{"formula": "tetragonal Ta5Se2", "sg": "I4/mmm", "xc": "PBEsol with spin–orbit coupling", "electron-phonon coupling parameter λ_ep": 0.52, "relative contribution of the three lowest phonon branches to λ [%]": 27, "superconducting critical temperature T_c [K]": 1.2, "anisotropic T_c [K]": 1.5, "T_c^McMillan [K]": 1.3, "T_c^AD [K]": 1.4}
{"formula": "tetragonal SrAu2Ga2", "sg": "P4/nmm", "xc": "r2SCAN", "electron-phonon coupling parameter λ_ep": 0.66, "relative contribution of the three lowest phonon branches to λ [%]": 39, "superconducting critical temperature T_c [K]": 1.5, "anisotropic T_c [K]": 1.5, "T_c^McMillan [K]": 1.7, "T_c^AD [K]": 1.8}
{"formula": "hexagonal Nd5Sb3", "sg": "P6_3/mcm", "xc": "r2SCAN", "electron-phonon coupling parameter λ_ep": 0.43, "relative contribution of the three lowest phonon branches to λ [%]": 7, "SC transition temperature with 4f magnetism ignored [K]": 0.36, "anisotropic superconducting T_c neglecting 4f magnetic moments [K]": 0.46, "McMillan superconducting critical temperature in the absence of 4f moments [K]": 0.40, "superconducting transition temperature from the Allen–Dynes equation without 4f moments [K]": 0.41}
{"formula": "CuTi4S8", "sg": "F-43m", "xc": "r2SCAN", "electron-phonon coupling parameter λ_ep": 0.50, "relative contribution of the three lowest phonon branches to λ [%]": 12, "superconducting critical temperature T_c [K]": 1.5, "anisotropic T_c [K]": 2.0, "T_c^McMillan [K]": 1.7, "T_c^AD [K]": 1.8}
{"formula": "Nb2CTeS", "sg": "P3m1", "xc": "PBEsol with spin–orbit coupling", "electron-phonon coupling parameter λ_ep": 0.21, "relative contribution of the three lowest phonon branches to λ [%]": 18, "superconducting critical temperature T_c [K]": 0.00, "anisotropic T_c [K]": 0.00, "Sommerfeld constant γ including the electron-phonon factor (1 + λ) [mJ/(K² mol of formula units)]": 2.4, "N_↑(E_F) + N_↓(E_F) [per eV per atom]": 0.16}
{"formula": "LaIrP", "sg": "I41md", "xc": "PBEsol with spin–orbit coupling", "electron-phonon coupling parameter λ_ep": 0.90, "relative contribution of the three lowest phonon branches to λ [%]": 29, "superconducting critical temperature T_c [K]": 6.8, "anisotropic T_c [K]": 7.0, "T_c^McMillan [K]": 7.2, "T_c^AD [K]": 7.6, "measured": "electron–phonon coupling constant 0.67, superconducting temperature 5.3 K"}
{"formula": "perovskite LiNiH3", "xc": "r2SCAN", "electron-phonon coupling parameter λ_ep": 0.27, "relative contribution of the three lowest phonon branches to λ [%]": 12, "superconducting critical temperature T_c [K]": 0.00, "anisotropic T_c [K]": 0.00, "Sommerfeld constant γ including the electron-phonon factor (1 + λ) [mJ/(K² mol of formula units)]": 2.1, "N_↑(E_F) + N_↓(E_F) [per eV per atom]": 0.14}
{"formula": "Heusler ScPd2Sn", "sg": "Fm-3m", "xc": "r2SCAN", "electron-phonon coupling parameter λ_ep": 0.75, "relative contribution of the three lowest phonon branches to λ [%]": 65, "superconducting critical temperature T_c [K]": 2.7, "anisotropic T_c [K]": 3.0, "T_c^McMillan [K]": 2.9, "T_c^AD [K]": 3.0, "measured": "electron–phonon coupling constant 0.52 (polycrystal, by McMillan's formula, inverted McMillan formula from Tc and the Debye temperature), superconducting temperature 2.25 K (by transport measurements)"}